Computed values

Task: estimate the PET-OMat-S (machine-learned potential) result for monoclinic CdPd2 (No. 12).
Answer: formation energy per atom -0.32 eV per atom

Q: What does RPA@r2SCAN give for B2 CuPd (No. 221) (remark: doubtful: it includes the strain energy of another functional's geometry)?
A: The formation energy per atom is -0.15 eV per atom.
Experimentally, it has a formation enthalpy of -25.3 kJ/mol.